{"formula": "TaCoCu₄", "sg": "F4̄3m", "xc": "HSE06 hybrid DFT", "remark": "doubtful: a missing or small moment may come from starting with too little spin, or none", "average volume per atom [A^3/atom]": 12.3}
{"formula": "InSb2O4Br", "sg": "P4/mmm", "xc": "MACE-MPA-0 (machine-learned potential)", "average volume per atom [A^3/atom]": 16.0}
{"formula": "alpha-cristobalite silica", "sg": "P4₁2₁2", "case": "-1% biaxial strain in the (110) plane", "xc": "Tersoff (force field)", "average volume per atom [A^3/atom]": 15.1, "measured": "unstrained SiO2 (P41212): volume = 14.36 Å³/atom (301 K, diffraction)"}
{"formula": "Zr₈Pt₂AgAu", "sg": "I4/mmm", "xc": "PET-OMat-S (machine-learned potential)", "average volume per atom [A^3/atom]": 20.8}
{"formula": "BaHBrCl", "sg": "Pm", "xc": "HSE06 hybrid DFT", "average volume per atom [A^3/atom]": 27.3}
{"formula": "ZrTa2C", "sg": "Cmmm", "xc": "PET-OMat-S (machine-learned potential)", "average volume per atom [A^3/atom]": 16.4}
{"formula": "HfCoCuSi₂", "sg": "I4̄m2", "xc": "HSE06 hybrid DFT", "average volume per atom [A^3/atom]": 13.6}
{"formula": "Al₇Sb", "sg": "P6̄m2", "xc": "HSE06 hybrid DFT", "average volume per atom [A^3/atom]": 18.1}
{"formula": "beta-Al2TiO5", "sg": "Cmcm", "xc": "GGA-PBEsol", "average volume per atom [A^3/atom]": 10.2}
{"formula": "Ta₄Zr₃TiSi₄", "sg": "C2/m", "xc": "r2SCAN meta-GGA", "average volume per atom [A^3/atom]": 17.1}
{"formula": "Mg₂Cu₃Si", "sg": "R3̄m", "xc": "r²SCAN-L", "average volume per atom [A^3/atom]": 14.0}
{"formula": "pseudowollastonite-type strontium metasilicate", "case": "-0.8% biaxial strain in the (100) plane", "xc": "r2SCAN meta-GGA", "average volume per atom [A^3/atom]": 14.8, "measured": "unstrained SrSiO3 (C2/c): volume = 14.87 Å³/atom (293 K, diffraction)"}
{"formula": "ordered Sr₀.₅Ca₀.₅O₂", "sg": "C2", "case": "-3% biaxial strain in the (001) plane", "xc": "PET-OMat-S (machine-learned potential)", "average volume per atom [A^3/atom]": 13.9}
{"formula": "Ti2PtAl3", "sg": "Cmmm", "xc": "HISS", "average volume per atom [A^3/atom]": 15.2}
{"formula": "MgK₂ZnH₅F", "sg": "I4mm", "xc": "r²SCAN+D4", "average volume per atom [A^3/atom]": 12.1}
{"formula": "MgHfGa₂", "sg": "P4/mmm", "xc": "SOGGA", "average volume per atom [A^3/atom]": 17.1}
{"formula": "In3AlN3As", "sg": "Cm", "xc": "HSE06 hybrid DFT", "average volume per atom [A^3/atom]": 16.5}
{"formula": "Cd₄MgS₄Se", "sg": "R3m", "case": "+0.8% biaxial strain in the (11-20) plane", "xc": "PBEsol+D3", "average volume per atom [A^3/atom]": 24.4}
{"formula": "CdAl₂SiN₄", "sg": "I4̄2m", "case": "at 10 GPa", "xc": "GGA-PBEsol", "average volume per atom [A^3/atom]": 10.6}
{"formula": "CoNiAg", "sg": "I4mm", "xc": "MACE-MPA-0 (machine-learned potential)", "average volume per atom [A^3/atom]": 13.4}
{"formula": "TaGe", "sg": "Cmcm", "xc": "MACE-MPA-0 (machine-learned potential)", "remark": "doubtful: it relaxed to a cell whose proportions differ from the given one's by over 8%", "average volume per atom [A^3/atom]": 16.7}
{"formula": "BaHgZn₂Ga", "sg": "Imm2", "case": "at 2 GPa", "xc": "HSE06 hybrid DFT", "average volume per atom [A^3/atom]": 23.2}
{"formula": "VWSe3Te", "sg": "P3m1", "xc": "r²SCAN+rVV10", "average volume per atom [A^3/atom]": 21.8}
{"formula": "Sc₆Ni₂PdZn₃", "sg": "Cmmm", "xc": "r2SCAN meta-GGA", "average volume per atom [A^3/atom]": 17.4}